Computed values

Compound  Space group  Functional  Volume [Å³/atom]  experimental value
hexagonal YNi4Ge  No. 180  DFT (r2SCAN)  13.7  -
triclinic NaAlSiTeSe2S  No. 1  r2SCAN+rVV10  27.7  -
Tl11CuPa4F32  C2  PBE0  19.7  -
orthorhombic Ca2Sc3Ge4  No. 62  DFT (r2SCAN)  21.7  -
tetragonal CaY4Pt3  No. 140  DFT (r2SCAN)  24.3  -
rhombohedral Ho2ScOs7B2  No. 160  DFT (r2SCAN)  15.3  -
Sr3Ir8Ge7Si  Amm2  DFT (r2SCAN)  18.6  -
trigonal Al2TeO6  No. 150  hybrid DFT (HSE06)  9.6  -
rhombohedral HfMoC2  No. 166  DFT (r2SCAN)  11.3  -
LiPt2  P-3m1  r2SCAN+rVV10  14.2  LiPt2 (Fd-3m): volume 18.29 Å³/atom (diffraction)
rhombohedral TlAsS2  No. 148  hybrid DFT (HSE06)  30.9  TlAsS2 (P21/c): volume 25.86 Å³/atom (diffraction)
C4H2BN  R3m  r2SCAN+rVV10  6.8  -